Task: estimate the r2SCAN meta-GGA result for the (10-10) face of LaF3 (lanthanum fluoride) (space group No. 194) (terminated by half a plane of F over LaF2, from the bulk band edges).
Answer: E_vac − E_VBM 8.58 eV
Experiment gives LaF3 (P-3c1) an ionisation energy of 11.7 eV (film, ultraviolet photoemission threshold).

Task: estimate the HSE06 hybrid DFT result for Bi2OS2(100) (space group No. 12) (terminated by S over Bi, from the bulk band edges).
Answer: E_vac − E_VBM 5.67 eV

Q: What does HSE06 hybrid DFT give for ordered AgInTe1.5S0.5(110) (space group No. 5) (terminated by S over In, from the bulk band edges)?
A: The E_vac − E_VBM is 5.82 eV.

Task: estimate the HSE06 hybrid DFT result for the (110) surface of Cd7ZnTe8 (space group F-43m) (ending in Te over Cd4Te2, from the bulk band edges).
Answer: E_vac − E_VBM 5.72 eV